Computed values

Within PET-OMAD-S (machine-learned potential), rhombohedral Ga5N2P2As (R3m) is found to have a shear modulus (Hill average) of 48.52 GPa, a Young's modulus (Hill average) of 124.6 GPa, an elastic constant C11 of 159.0 GPa, an elastic constant C12 of 63.38 GPa, an elastic constant C13 of 52.93 GPa and an elastic constant C33 of 215.0 GPa.

Within DFT-r2SCAN, HfSc3N4 (Pm-3m) is found to have a shear modulus (Hill average) of 185.0 GPa, a Young's modulus (Hill average) of 439.4 GPa, a highest zone-centre vibration of the computed cell of 548.8 cm⁻¹, an energy of mixing from HfN and ScN in the Fm-3m structure of -75.18 meV/atom, a Poisson's ratio (Hill average) of 0.188 and a longitudinal speed of sound in a polycrystal of 8.443 km/s.

monoclinic ReMo4 (C2/m) was studied in MACE-MPA-0 (machine-learned potential), where its shear modulus (Hill average) equals 112.7 GPa, its Young's modulus (Hill average) equals 301.5 GPa, its Poisson's ratio (Hill average) equals 0.338, its longitudinal speed of sound in a polycrystal equals 6.134 km/s, its transverse speed of sound in a polycrystal equals 3.038 km/s and its elastic Debye temperature equals 407.2 K. When Mo0.8Re0.2 (alloy, Im-3m) is measured, the Debye temperature is 420 K (calorimetric, low-temperature specific heat).

Within PET-MAD-S 1.6 (machine-learned potential), orthorhombic HgCd4STe4 (Imm2) is found to have a shear modulus (Hill average) of 12.91 GPa, a Young's modulus (Hill average) of 34.97 GPa, a highest zone-centre vibration of the computed cell of 255.1 cm⁻¹, an energy of mixing from Hg5STe4 and Cd5STe4 in the Imm2 structure of 13.37 meV/atom, a Poisson's ratio (Hill average) of 0.354 and a longitudinal speed of sound in a polycrystal of 3.093 km/s.

zincblende GeC (F-43m) was studied in DFT (LDA), where its shear modulus (Hill average) equals 156.6 GPa, its Young's modulus (Hill average) equals 372.6 GPa, its energy of mixing from Ge and C in the Fd-3m structure equals 388.3 meV/atom, its Poisson's ratio (Hill average) equals 0.190, its longitudinal speed of sound in a polycrystal equals 8.264 km/s and its transverse speed of sound in a polycrystal equals 5.115 km/s.

Within Tersoff (force field), zincblende SiGe is found to have a shear modulus (Hill average) of 56.95 GPa, a Young's modulus (Hill average) of 140.1 GPa, an energy of mixing from Ge and Si in the Fd-3m structure of 8.959 meV/atom, a Poisson's ratio (Hill average) of 0.230, a longitudinal speed of sound in a polycrystal of 6.424 km/s and a transverse speed of sound in a polycrystal of 3.806 km/s.

orthorhombic Zn2Mg2CoO5 (Imm2) was studied in rigid-ion Morse (force field), where its shear modulus (Hill average) equals 104.3 GPa, its Young's modulus (Hill average) equals 260.9 GPa, its highest zone-centre vibration of the computed cell equals 668.4 cm⁻¹ and its energy of mixing from CoZn4O5 and CoMg4O5 in the Immm structure equals 1.437 meV/atom.

Within PET-OMAD-S (machine-learned potential), tetragonal BaLi4N2 (I4_1/amd) is found to have a shear modulus (Hill average) of 23.05 GPa, a Young's modulus (Hill average) of 60.16 GPa, an elastic constant C11 of 112.7 GPa, an elastic constant C12 of 1.11 GPa, an elastic constant C13 of 32.73 GPa and an elastic constant C33 of 108.4 GPa.

monoclinic InAl5P6 (Cm) was studied in PET-OMAD-S+D3(BJ) (machine-learned potential), where its shear modulus (Hill average) equals 39.12 GPa, its Young's modulus (Hill average) equals 101.7 GPa, its Poisson's ratio (Hill average) equals 0.299, its Vickers hardness (empirical estimate) equals 5.907 GPa, its longitudinal speed of sound in a polycrystal equals 6.841 km/s and its transverse speed of sound in a polycrystal equals 3.661 km/s.

Within MACE-MPA-0 (machine-learned potential), monoclinic Ge3Sn2SiN8 (C2) is found to have a shear modulus (Hill average) of 71.62 GPa, a Young's modulus (Hill average) of 188.9 GPa, a highest zone-centre vibration of the computed cell of 764.5 cm⁻¹ and an energy of mixing from Ge3Si3N8 and Ge3Sn3N8 in the C2 structure of -10.58 meV/atom.

Within GFN1-xTB (tight binding), trigonal AlGaInAs3 (P3m1) is found to have a shear modulus (Hill average) of 17.54 GPa, a Young's modulus (Hill average) of 47.98 GPa, an elastic constant C11 of 92.26 GPa, an elastic constant C12 of 45.78 GPa, an elastic constant C13 of 42.61 GPa and an elastic constant C33 of 96.86 GPa.

Within SevenNet-0 (machine-learned potential), triclinic SnTiSe4O12 (P-1) is found to have a shear modulus (Hill average) of 15.16 GPa, a Young's modulus (Hill average) of 38.80 GPa, a highest zone-centre vibration of the computed cell of 851.7 cm⁻¹ and an energy of mixing from SnSe2O6 and TiSe2O6 in the P21/c structure of -0.487 meV/atom.